DFT results

DFT-HSE06 run on Na₆Be₈O₁₁ (P-1, triclinic) finished: theoretical smallest valence-to-conduction band separation at the same k-point = 5.40 eV
DFT-HSE06 run on ScCrF6 (Fm-3m) finished: theoretical smallest valence-to-conduction band separation at the same k-point = 5.55 eV
DFT-HSE06 run on SiAs₄Te₇ (P-3m1, trigonal) finished: theoretical smallest valence-to-conduction band separation at the same k-point = 0.26 eV, theoretical SOC-corrected band gap = 0.00 eV
DFT-HSE06 run on BiMoO₄ (Pna2₁, orthorhombic) finished: theoretical smallest valence-to-conduction band separation at the same k-point = 0.57 eV
HSE06+D3 run on Zn₅TeSe₄ (I-4m2, tetragonal) finished: theoretical smallest valence-to-conduction band separation at the same k-point = 2.17 eV, theoretical SOC-corrected band gap = 1.94 eV, mass density = 5.50 g/cm^3, E_hull (compound itself excluded from the hull) = 13 meV/atom
r²SCAN+U run on K₂Cu(CO₃)₂ (Fdd2, orthorhombic) finished: theoretical smallest valence-to-conduction band separation at the same k-point = 2.27 eV
DFT-HSE06 run on Ca₃As₂P (P-62m, hexagonal) finished: theoretical smallest valence-to-conduction band separation at the same k-point = 1.65 eV
r²SCANh run on Mg₃Ga₂Se₆ (R3, rhombohedral) finished: theoretical smallest valence-to-conduction band separation at the same k-point = 2.45 eV, theoretical SOC-corrected band gap = 2.39 eV, mass density = 3.92 g/cm^3, E_hull (compound itself excluded from the hull) = 44 meV/atom
DFT-r2SCAN run on Sr2IrNbO6 (C2/m) finished: theoretical smallest valence-to-conduction band separation at the same k-point = 1.61 eV, theoretical SOC-corrected band gap = 1.45 eV
DFT-HSE06 run on Rb₂Li₂SiO₄ (P-1, triclinic) finished: theoretical smallest valence-to-conduction band separation at the same k-point = 5.82 eV
DFT-HSE06 run on cadmium(II) chloride (CdCl₂) (R-3m, rhombohedral) finished: theoretical smallest valence-to-conduction band separation at the same k-point = 5.04 eV, theoretical SOC-corrected band gap = 4.83 eV; vs expt.: band gap = 6.4 eV (single crystal, near-normal-incidence reflectance)
DFT-HSE06 run on LiAlO2 (I-42d) finished: theoretical smallest valence-to-conduction band separation at the same k-point = 7.15 eV